| compound | space group | case | lab value | theory | remark | result |
|---|---|---|---|---|---|---|
| In4Te2SeS | Cm | - | - | PBE+D3(BJ) | - | lowest optical phonon at the zone centre (negative if imaginary) 34.62 cm⁻¹ |
| Rb4MgMn3F12 | Im-3m | - | - | PBE+U | - | volume 16 Å³/atom |
| PbRuO4 | P-421m | -2% (100) biaxial strain | - | DFT-PBEsol | doubtful: the average over energy may be far from the value at the Fermi level itself, and can even change the other way | density of states within about 0.4 eV of the Fermi level 0.440 states/eV per atom |
| Mg3SnSe2Te2 | Pmmm | uniaxial strain ∥ [001]: +1.5% | - | DFT-PBEsol | - | volume 25 Å³/atom |
| Pb2TeS | P4/mmm | - | - | DFT-PBE | - | volume 32 Å³/atom |
| delta′-NbN | P63/mmc | - | volume = 10.55 Å³/atom (diffraction) | DFT-PBE | - | volume 11 Å³/atom |
| CoFeNi2 | Pmmm | - | - | MEAM (force field) | not the ground state | shear modulus (Hill average) 87.24 GPa; Young's modulus (Hill average) 227.7 GPa; highest zone-centre vibration of the computed cell 292.1 cm⁻¹; Poisson's ratio (Hill average) 0.305; longitudinal speed of sound in a polycrystal 6.036 km/s; transverse speed of sound in a polycrystal 3.196 km/s |
| CSi5 | I-4m2 | +0.75% shear, axes [100] and [001] | - | DFT-PBE | - | density of states within about 0.2 eV of the Fermi level 0.057 states/eV per atom |
| WMoO6 | P21/m | +2.25% (001) biaxial strain | - | rev-vdW-DF2 | - | volume 13 Å³/atom |
| Ag5Zn8 | I-43m | +3% uniaxial strain along [111] | unstrained Ag5Zn8 (I-43m): volume = 15.62 Å³/atom (diffraction) | DFT-PBEsol | - | volume 15 Å³/atom |
| Ga2InN3 | R3 | uniaxial strain ∥ [0001]: +0.8% | - | HSE06@PBE | - | calculated band gap 1.9 eV |
| GeHfO4 | Cmmm | - | - | r2SCAN0 | - | calculated smallest direct gap 4.348 eV |
| GaAlSb2 | P3m1 | - | - | DFT (LDA) | - | lattice constant a 4.295 Å; lattice constant c 7.084 Å; density 4.991 g/cm³; mean distance to the nearest neighbour 2.634 Å |
| Ca2AsBr | P-6m2 | - | - | PET-OMat-S (machine-learned potential) | without LO-TO splitting | highest zone-center phonon 205 cm-1 |
| ScGa3Al4N8 | Cm | - | - | DFT-r2SCAN | doubtful | hole mass (harmonic mean over directions) 1.424 m_e |
| CoNiSi4 | R-3m | +3% (10-10) biaxial strain | - | PET-MAD-S 1.6 (machine-learned potential) | - | energy relative to the unstrained cell 18.96 meV/atom; mean in-plane stress, positive in tension 7.781 GPa |
| Zr3TiS8 | P-43m | - | - | DFT-PBEsol | without LO-TO splitting | highest zone-center phonon 375 cm-1 |
| BiSbTe3 | - | freestanding sheet | - | DFT-PBE | - | calculated smallest direct gap 1.059 eV |
| LiIO3 | P63 | uniaxial strain ∥ [0001]: +3% | - | DFT (LDA) | - | energy relative to the unstrained cell 2.051 meV/atom; uniaxial stress, positive in tension 1.865 GPa |
| SnZnSi2O6 | C2/c | - | - | rSCAN | - | calculated smallest direct gap 3.663 eV |
| HfMoCo4 | F-43m | - | - | SevenNet-l3i5 (machine-learned potential) | - | longitudinal speed of sound in a polycrystal 5.471 km/s; transverse speed of sound in a polycrystal 2.591 km/s; elastic Debye temperature 370.9 K |
| SrSnTi2O6 | Amm2 | - | - | revPBE | - | volume 13 Å³/atom |
| MgZnO2 | R-3m | biaxially strained by -1.5% in the (0001) plane, cell otherwise fixed | - | DFT (LDA) | - | mean distance to the nearest neighbour 2.066 Å; shortest distance from Zn to its first shell of neighbours 2.097 Å; longest distance from Zn to its first shell of neighbours 2.097 Å |
| Cd3ZnSe4 | Pc | - | - | DFT-PBEsol | - | formation energy -0.6 eV/atom |